Calculated properties

DFT (PBEsol) run on Li2MnN2 (space group P-3m1, no. 164), +1.5% uniaxial strain along [1-100], other dimensions held (remark: without LO-TO splitting) finished: highest zone-center phonon frequency = 664 cm⁻¹
PW91 run on PtNiGeSi (space group P4mm, no. 99) finished: mean Fermi velocity = 6.420 10⁵ m/s
DFT (PBEsol) run on monoclinic Cd3TeO6, +3% biaxial strain in the (010) plane finished: computed band gap = 0.4 eV
DFT (PBE) run on CdMnTe2 (space group P4/mmm, no. 123) (remark: not the ground state) finished: formation energy = -0.1 eV per atom
DFT (PBEsol) run on rutile TiO2 (space group P42/mnm, no. 136), -1% biaxial strain in the (001) plane finished: strain normal to the (001) plane = 0.681 %
GFN1-xTB (tight binding) run on NbWS3Se (space group P3m1, no. 156), +2.4% biaxial strain in the (0001) plane, other dimensions held (remark: doubtful: the average over energy may be far from the value at the Fermi level itself, and can even change the other way) finished: density of states within about 0.2 eV of the Fermi level = 0.806 states/eV per atom
DFT (PBE) run on TiWO5 (space group I4mm, no. 107) finished: volume = 18 Å³ per atom
DFT (PBE) run on Zr2MnSi4 (space group Cmcm, no. 63) finished: lattice constant a = 3.690 Å, lattice constant b = 33.36 Å, lattice constant c = 3.676 Å
PBE+D3(BJ) run on NaCl-type HgO finished: computed band gap = 0.0 eV [measured: HgO (montroydite, Pnma): band gap = 1.9 eV]
DFT (PBE) run on ordered ZrS1.5Se0.5, atomically thin sheet finished: electron affinity = 5.3 eV
DFT (PBE) run on Cu3Sb2P4 (space group P-43m, no. 215) (remark: doubtful: it includes the strain energy of another functional's geometry) finished: formation energy = 0.5 eV per atom
PBE+D3(BJ) run on VSeTe (space group P-6m2, no. 187) finished: volume = 21 Å³ per atom
r2SCAN meta-GGA run on HfTaB2 (space group P4/mmm, no. 123) finished: formation energy = -0.6 eV per atom
DFT (PBE) run on FePt2 (space group P-3m1) finished: density = 16.84 g/cm³, mean distance to the nearest neighbour = 2.648 Å, lattice constant a = 2.752 Å, lattice constant c = 6.701 Å, mean distance from the Pt site to its 12 nearest neighbours = 2.771 Å
HSE06@PBE run on W3MoO12 (space group Cm) finished: computed smallest direct gap = 2.796 eV
optB88-vdW run on LaPd2Ge2 (space group I4/mmm), -3% uniaxial strain along [001] finished: computed band gap = 0.0 eV [measured: unstrained LaPd2Ge2 (I4/mmm): band gap = 0 eV (a metal, no gap)]
PET-OMat-S (machine-learned potential) run on NbN (space group P63mc) finished: volume = 13 Å³ per atom [measured: NbN (Fm-3m): volume = 10.50 Å³/atom (diffraction)]
DFT (PBEsol) run on AgInSe2 (space group P4/nmm, no. 129), -1.5% biaxial strain in the (001) plane finished: density of states within about 0.2 eV of the Fermi level = 0.266 states/eV per atom, mean in-plane stress, positive in tension = -0.792 GPa
rSCAN run on CuPt (space group P4/mmm) finished: density of states within about 0.2 eV of the Fermi level = 0.772 states/eV per atom, mean Fermi velocity = 4.598 10⁵ m/s
rVV10 run on Sc2Ge2Te5 (space group P-3m1, no. 164) finished: hole mass (harmonic mean over directions) = 0.806 m_e, shear modulus (Hill average) = 20.80 GPa, Young's modulus (Hill average) = 52.31 GPa, elastic constant C11 = 74.89 GPa, elastic constant C12 = 20.21 GPa
DFT (PBE) run on Ca3PbF8 (space group Cmmm, no. 65) finished: lattice constant a = 7.965 Å, lattice constant b = 11.32 Å, lattice constant c = 3.974 Å, density = 4.443 g/cm³, mean distance to the nearest neighbour = 2.402 Å
PET-MAD-S 1.6 (machine-learned potential) run on ordered Sc0.5In0.5N (space group P4/mmm, no. 123), -0.5% uniaxial strain along [110] finished: lowest optical phonon at the zone centre (negative if imaginary) = 167.7 cm⁻¹
LDA (VWN) run on HfMo2Se6 (space group P-3m1, no. 164) finished: density of states within about 0.2 eV of the Fermi level = 0.386 states/eV per atom
DFT (PBEsol) run on wurtzite BN (remark: without LO-TO splitting) finished: highest zone-center phonon frequency = 1116 cm⁻¹ [measured: BN (hexagonal, AA' stacking, P63/mmc): highest zone-centre phonon = 1367 cm⁻¹ (infrared spectroscopy)]